Simulation summary

When tetragonal O4TaTi (space group I-4m2, tetragonal) is calculated with CHGNet 0.3.0 (machine-learned potential), the average volume per atom is 12.5 A^3/atom.

We ran PET-OMat-S (machine-learned potential) on tetragonal Fe2NiW (space group P4/mmm, tetragonal) ((001) plane strained biaxially by -0.8%) and found that its average volume per atom is 11.7 A^3/atom.

We ran GGA-PBEsol on tetragonal ordered HfFeIrIn0.5Ga0.5 (space group P-4m2, tetragonal) and found that its average volume per atom is 15.0 A^3/atom.

We ran r2SCAN+rVV10 on orthorhombic Cl2Ti (space group Fmm2, orthorhombic) ((010) plane strained biaxially by +1%) and found that its average volume per atom is 19.6 A^3/atom.

We ran GFN1-xTB (tight binding) on tetragonal CSi (space group P-4m2, tetragonal) and found that its average volume per atom is 11.3 A^3/atom. As measured, CSi (R3m) has a volume of 10.33 Å³/atom (diffraction).

When tetragonal HgPb4S5 (space group I4, tetragonal) is calculated with r²SCAN, the average volume per atom is 25.8 A^3/atom.

When Hg2ZnSb2 (space group P3m1) (-0.5% biaxial strain in the (0001) plane) is calculated with r²SCAN, the average volume per atom is 26.0 A^3/atom.

We ran PET-MAD-S 1.6 (machine-learned potential) on tetragonal ordered Ta8CuAuAl0.5Ga1.5 (space group I422, tetragonal) (at 1.5 GPa) and found that its average volume per atom is 16.8 A^3/atom.

When hexagonal Al3Hf3Pd2 (space group P-62m, hexagonal) is calculated with PET-MAD-S 1.6 (machine-learned potential), the average volume per atom is 18.2 A^3/atom.

When trigonal Co7NiRu2 (space group P3m1, trigonal) (at 20 GPa) is calculated with SevenNet-l3i5 (machine-learned potential), the average volume per atom is 10.8 A^3/atom.

We ran r²SCAN on cubic perovskite HfO3Pb and found that its average volume per atom is 14.0 A^3/atom. As measured, HfO3Pb (Pbam) has a volume of 13.97 Å³/atom (diffraction).

We ran r²SCAN on tetragonal Al4As2NP (space group P-4m2, tetragonal) and found that its average volume per atom is 18.4 A^3/atom.